Computed values

DFT (LDA) gives a freestanding sheet of GaSe (double layer, 180° relative rotation, Se facing a hollow of the other layer) an ionization energy of 5.7 eV. DFT-r2SCAN predicts that ordered Cd₀.₂₅Mg₀.₇₅Se (space group Cm) has an atomic volume of 27 Å3/atom. PET-OMat-S (machine-learned potential) gives ordered Ta₀.₅Nb₀.₅Ga₃ (space group Cmmm) ((1,1) superlattice) an atomic volume of 16 Å3/atom. PET-OMat-S (machine-learned potential) predicts that CoPdBiAs (space group Pmm2) has an atomic volume of 19 Å3/atom. PET-OMat-S (machine-learned potential) gives ZrSnSe₂S₂ (space group Cmmm) ((3,3) superlattice) an atomic volume of 26 Å3/atom. PBE0@PBE gives ordered Mg₀.₅Zn₀.₅S₀.₇₅Se₀.₂₅ (space group Cm) ((4,4) superlattice) a computed VBM–CBM gap of 4.1 eV. DFT-PBEsol gives ordered InAs₀.₂₅P₀.₂₅Sb₀.₅ (space group P4̄2m) ((1,1) superlattice) an atomic volume of 31 Å3/atom. DFT (LDA) predicts that a sheet of Si3H has a computed direct band gap of 1.301 eV. DFT (LDA) gives a freestanding sheet of HfS₂ (bilayer, parallel stacking, S over Hf) an interlayer binding energy E_b of the two sheets of 0.148 J m-2. DFT-PBEsol predicts that a freestanding sheet of CdSc₂Se₄ (parallel-stacked bilayer, Se on top of Se) has an electron affinity (EA) of 4.3 eV. DFT-PBE predicts that Sn (space group P63/mmc) (remark: doubtful) has an average DOS within approximately ±0.4 eV of the Fermi level of 0.583 states/eV per atom. PBE+D3(BJ) gives a freestanding sheet of ordered PtSe₀.₅Te₀.₅ (bilayer, parallel stacking, Se over Pt) (remark: doubtful) a work function Φ of 4.5 eV. DFT-PBEsol gives Cs₂SnPbCl₆ (space group P4/mmm) ((1,1) superlattice) an electron band mass of 0.20 m0. optB86b-vdW gives a freestanding sheet of MoTe₂ an ionization energy of 5.1 eV. PET-OMat-S (machine-learned potential) gives CoNiCu₂Al₄ (space group P4/mmm) ((2,2) superlattice) a formation energy of -0.4 eV per atom. MACE-MPA-0 (machine-learned potential) gives W₂Re (space group Fmmm) a formation energy of 0.1 eV per atom. DFT-PBEsol gives CoCuAs₂P₂ (space group P1) ((4,4) superlattice) an average DOS within approximately ±0.4 eV of the Fermi level of 0.291 states/eV per atom. revPBE+D3 predicts that a sheet of SnS2 (two layers, turned 180°, S over Sn) has an electron affinity (EA) of 5.2 eV. rVV10 predicts that a freestanding sheet of C (two stacked monolayers, same orientation, carbon over hollow sites) has an interlayer binding energy E_b of the two sheets of 0.367 J m-2. SevenNet-l3i5 (machine-learned potential) predicts that TiGeSi (space group F222) has an atomic volume of 15 Å3/atom. DFT-PBE predicts that In2Ga2Sb3As (space group Pm) (2 + 2 superlattice) has a D_calc of 5.318 g/cc, an avg. NN distance r_NN of 2.680 angstrom, a unit-cell parameter a of 7.695 angstrom, a cell parameter along the b axis of 4.470 angstrom, a c of 14.69 angstrom and a β angle of the conventional unit cell of 90.06 degrees. HSE03 predicts that MnNiSeTe (space group P3m1) (remark: doubtful) has a maximum atom-resolved spin moment of 4.298 Bohr magnetons. DFT-PBEsol predicts that ordered Cs₀.₅Rb₀.₅CuS₂ (space group Amm2) ((3,3) superlattice) has a formation energy of -0.6 eV per atom. DFT-PBEsol gives KInOSe (space group Pmm2) an atomic volume of 25 Å3/atom. Experimentally, HCdOCl (P63mc) has a volume of 14.87 Å³/atom (diffraction). DFT-PBE predicts that HCdOCl (space group P6₃mc) has an atomic volume of 16 Å3/atom. DFT (LDA) gives a freestanding sheet of PbSe (remark: doubtful) an ionization energy of 6.6 eV. DFT-r2SCAN predicts that ordered Sn₀.₅Ge₀.₅Se₀.₅Te₀.₅ (space group P4mm) (remark: doubtful: it includes the strain energy of another functional's geometry) has a formation energy of -0.2 eV per atom. DFT-PBEsol gives RbCuS₂ (space group Cmcm) an electron band mass of 0.73 m0. DFT-r2SCAN gives SnPbSTe (space group Pm) ((1,1) superlattice) an electron band mass of 0.32 m0. r²SCAN+rVV10 gives a sheet of InTe (two layers, parallel, Te over Te) a computed direct band gap of 1.667 eV. DFT-PBEsol predicts that Ca₃La₃Pb₂ (space group R3̄m) ((1,1) superlattice) has a formation energy of -0.4 eV per atom. PBE0@PBE predicts that ZnHfO₃ (space group R3̄c) has a computed VBM–CBM gap of 6.0 eV.